Simulation summary

Q: What does r2SCAN give for Ni4Co3RuGe4 in P3m1, no. 156 (remark: doubtful)?
A: The formation enthalpy is -0.09 eV atom⁻¹.

Q: What does TM give for Fe2HfSr3O9 in P4/mmm, no. 123?
A: The magnetic moment per atom is 0.47 μB/atom.

Task: estimate the r2SCAN+D3(BJ) result for C6H3F5O3Se in P-1, no. 2 (at p = 1 GPa).
Answer: computed minimum vertical band gap 3.741 eV

In the lab, unstrained C6Al2Cl10N2S4 (P-1) shows a volume of 22.63 Å³/atom (293 K, diffraction).
Q: What does HSE06+D3 give for C6Al2Cl10N2S4 in P-1 (+1% uniaxial strain along [001])?
A: The volume is 23.0 Å^3/atom.

Measurements on SnKAs (P63mc) find a band gap of 0.65 eV (powder, diffuse reflectance).
Task: estimate the HSE06@PBE result for SnKAs in P63mc, no. 186.
Answer: computed band gap 0.68 eV

Task: estimate the GLLB-SC result for Be3Pb3S2Se4 in Cm, no. 8 ([010] axis strained uniaxially by +1.5%) (remark: doubtful).
Answer: me* 1.13 mₑ

Task: estimate the PBEsol result for TaLaMg2O6 in R-3, no. 148.
Answer: formation enthalpy -2.99 eV atom⁻¹

Task: estimate the r2SCAN result for CuCo4Sr2Sb3 in P-4m2, no. 115 (in the Sr2Rh4CuSb3 lattice).
Answer: average nearest-neighbor distance 2.751 Å and average distance from the Co site to its first coordination shell 2.600 Å

Q: What does r2SCAN give for LaYO3 (lanthanum yttriate) in R-3, no. 148 (R-3 chemical order, 61% hetero-pairs) (remark: doubtful: a label or description may not fit the structure that was computed)?
A: The computed band gap is 4.53 eV.

In the lab, BN (3-layer polytype, R3m) at ambient pressure shows an optical gap of 5.95 eV (8 K, micro-photoluminescence).
Q: What does non-SCC DFTB+LJ (tight binding) give for r-boron nitride (at p = 3 GPa)?
A: The computed band gap is 3.97 eV.

Task: estimate the r2SCAN result for Y4NO3 in Pm-3m.
Answer: DOS within ~0.2 eV of EF 0.298 states/eV per atom, arithmetic mean of the Voigt and Reuss shear moduli 105.6 GPa, Young's modulus (Voigt–Reuss–Hill average) 261.3 GPa, second-order elastic constant C11 353.6 GPa, second-order elastic constant C12 71.87 GPa and second-order elastic constant C44 86.98 GPa

Task: estimate the HISS result for InSbSe4 in P2/m, no. 10.
Answer: computed band gap 0.00 eV

Q: What does revTPSS give for MoSi in P213, no. 198?
A: The computed band gap is 0.00 eV.

Task: estimate the DD-PBE0 result for K2NiF4-type Rb2ZnF4 in I4/mmm.
Answer: computed minimum vertical band gap 10.72 eV

Task: estimate the revTPSS result for MoTaS4 in P-6m2.
Answer: DOS within ~0.2 eV of EF 0.398 states/eV per atom

Task: estimate the PBEsol result for Cd5S2SeTe2 in Cm, no. 8.
Answer: me* 0.06 mₑ